When rhombohedral ordered In₀.₆Al₀.₄As in R3m is calculated with SevenNet-l3i5+D3(BJ) (machine-learned potential), the volume per atom is 26 Å³ per atom. When Al2Co3RhNi2 in Fmmm is calculated with PET-OMat-S (machine-learned potential), the volume per atom is 12 Å³ per atom. When Be3N2 in P63/mmc (+2.4% biaxial strain in the (0001) plane) is calculated with r2SCAN, the volume per atom is 7 Å³ per atom. In the lab, unstrained Be3N2 (Ia-3) shows a volume of 6.75 Å³/atom (diffraction). When CaScS2 in P63/mmc is calculated with r2SCAN, the volume per atom is 20 Å³ per atom. When tetragonal Sr₂HfS₄ in I4/mmm is calculated with PBEsol, the volume per atom is 25 Å³ per atom. We ran r2SCAN+D3(BJ) on Hf3S3Se2Te in P3m1 (+1.5% biaxial strain in the (0001) plane) and found that its volume per atom is 25 Å³ per atom. When AlSb in P63/mmc is calculated with PBEsol, the volume per atom is 23 Å³ per atom. In experiments on AlSb (F-43m), the volume is 28.86 Å³/atom (diffraction). We ran r2SCAN on trigonal ordered In₀.₅Ga₀.₂₅Al₀.₂₅P in P3m1 and found that its volume per atom is 23 Å³ per atom. We ran HISS on tetragonal Pd₄PtAg₄ in I4/mmm (uniaxial [001] strain of +2%) and found that its volume per atom is 16 Å³ per atom. When hexagonal Hf₂Zr₃VN₆ in P6̄2m is calculated with SevenNet-l3i5 (machine-learned potential), the volume per atom is 12 Å³ per atom. When monoclinic PbZrO₃ in P2₁/m (external pressure of 16 GPa) is calculated with r2SCAN, the volume per atom is 12 Å³ per atom. Experiment gives PbZrO3 (Pbam) at ambient pressure a volume of 14.25 Å³/atom (300 K, diffraction). When tetragonal RuAl₂ in I4/mmm is calculated with HSE06, the volume per atom is 14 Å³ per atom.